DFT results

Within r²SCAN, NiAs-type TiSb (P63/mmc) is found to have a formation energy of -0.57 eV per atom. In the lab, it shows a formation enthalpy of -127 kJ/mol (give or take 0.025, at 298 K, by direct synthesis calorimetry).